At the WC level, hexagonal NiCoIn (#194) shows a computed band gap of 0.00 eV. At the GLLB-SC level, monoclinic ordered GeS₀.₅Te₀.₅ (#8) (2 GPa) shows a computed band gap of 0.78 eV. At the HSE06@PBE level, Ge3Si3N8 (Cc) (+1% biaxial strain in the (100) plane) shows a computed band gap of 4.48 eV. At the r2SCAN level, tetragonal Sr₂FeTaO₆ (#123) (+1.5% uniaxial strain parallel to [100]) shows a computed band gap of 0.00 eV. In experiments on Sr2FeTaO6 (alloy, Pnma), the band gap is 2.08 eV (nanostructure, diffuse reflectance). According to HSEsol, monoclinic H₂YGaO₄ (#6) ((001)-plane biaxial strain: -3%, cell clamped out of plane) has a computed band gap of 5.06 eV. According to LDA, tetragonal KCo₂SbAs (#107) has a computed band gap of 0.00 eV. At the PBEsol level, tetragonal KSbF₆ (#132) (2.5 GPa) shows a computed band gap of 5.09 eV. According to r2SCAN, cubic SrSnO3 (Pm-3m) has a computed band gap of 2.15 eV. As measured, SrSnO3 (orthorhombic perovskite, Pnma) has a band gap of 4.27 eV (indirect).